Computed values

With r2SCAN+rVV10, we obtain for C₈H₁₆CuN₂O₅ [Pmmn, no. 59] a calculated minimum direct band gap of 1.55 eV.
Calculations on RbZnInO₃ [P2₁/m, no. 11] with HSE06 hybrid DFT yield a calculated minimum direct band gap of 2.90 eV and a calculated fundamental gap including spin–orbit effects of 2.87 eV.
Measurements on La2MoO6 (I-42m) find a band gap of 3.65 eV (powder, absorption edge from reflection spectrum). With HSE06 hybrid DFT, we obtain for La₂MoO₆ [P2₁/c, no. 14] a calculated minimum direct band gap of 3.89 eV and a calculated fundamental gap including spin–orbit effects of 3.73 eV.
Calculations on C₃₂H₄₀N₂S₂ [P-1, no. 2] with HSE06 hybrid DFT yield a calculated minimum direct band gap of 2.41 eV and a calculated fundamental gap including spin–orbit effects of 2.41 eV.
With HSE06 hybrid DFT, we obtain for FeRuTe₄ [P2/m, no. 10] a calculated minimum direct band gap of 1.54 eV, a calculated fundamental gap including spin–orbit effects of 1.01 eV and a calculated direct band gap with SOC of 1.49 eV.
Calculations on CsAuS3 [C2/c] with HSE06 hybrid DFT yield a calculated minimum direct band gap of 3.01 eV, a calculated fundamental gap including spin–orbit effects of 2.88 eV and a calculated direct band gap with SOC of 2.97 eV.
With HSE06 hybrid DFT, we obtain for NaCm(CO₃)₂ [Pmc2₁, no. 26] a calculated minimum direct band gap of 6.31 eV and a calculated fundamental gap including spin–orbit effects of 5.82 eV.
Calculations on CsGa₂H₃P₂O₁₀ [P2₁/c, no. 14] with HSE06 hybrid DFT yield a calculated minimum direct band gap of 6.55 eV and a calculated fundamental gap including spin–orbit effects of 6.55 eV.